Calculated properties

At the DFT (r2SCAN) level, orthorhombic Ag2Sc3Y [Pmc2_1, no. 26] shows a cell volume per atom of 23 Å^3/atom.
According to DFT (r2SCAN), ScTiAg [Cmcm] has a cell volume per atom of 19 Å^3/atom.
According to DFT (r2SCAN), monoclinic FeHf2Sb [P2_1/m, no. 11] has a cell volume per atom of 20 Å^3/atom.
At the DFT (r2SCAN) level, YVO4 [P4/nbm] shows a cell volume per atom of 12 Å^3/atom. Measurements on YVO4 (I41/amd) find a volume of 13.28 Å³/atom (diffraction).
At the DFT (r2SCAN) level, La2TiIr4Si3 [P-4m2] shows a cell volume per atom of 18 Å^3/atom.
At the r2SCAN+rVV10 level, monoclinic Ag3Sb4Te8 [C2/m, no. 12] shows a cell volume per atom of 29 Å^3/atom.
According to DFT (r2SCAN), Ti4VCo5 [P4/mmm] has a cell volume per atom of 13 Å^3/atom.
According to DFT (r2SCAN), tetragonal B2Ir5MgY2 [P4/mbm, no. 127] has a cell volume per atom of 15 Å^3/atom.